compound; space group; case; functional; volume [Å³ per atom]; observed
WMoO6; P21/c; -; r2SCAN+U; 13; -
Hf2CO2; P-3m1, no. 164; -; r2SCAN; 12; -
TlPb2Mg2V3O12; I41/acd; -; r2SCAN+U; 14; -
CrRbN2; Fd-3m, no. 227; -; r2SCAN; 17; -
Mg2YKSe4; P-3m1, no. 164; -; r2SCAN; 28; -
Cs2Te; Pnma; -; r2SCAN+rVV10; 49; -
AuYO2; P2/c, no. 13; -; r2SCAN; 16; -
ZnMg3S4; P3m1, no. 156; -; HSE06; 22; -
wurtzite BeO; -; -; PBEsol; 7; volume 6.90 Å³/atom (diffraction)
HfGeTe4; P21/m; no spin; rev-vdW-DF2; 33; HfGeTe4 (Cmc21): volume 29.03 Å³/atom (290 K, diffraction)
Mn4KO8; Cm, no. 8; -; r2SCAN; 11; -
Mo11Zn5Na6N22; P3m1, no. 156; -; r2SCAN+rVV10; 11; -
NbKS2; P21/m, no. 11; -; r2SCAN; 21; NbKS2 (P63/mmc): volume 19.65 Å³/atom (diffraction)
MgGa2SiP4; I-42m; -; r2SCAN; 21; -
CsRb3Se2H2I2; R-3m, no. 166; -; r2SCAN+rVV10; 38; -
TlNbI2Br4; P1; -; r2SCAN+rVV10; 36; -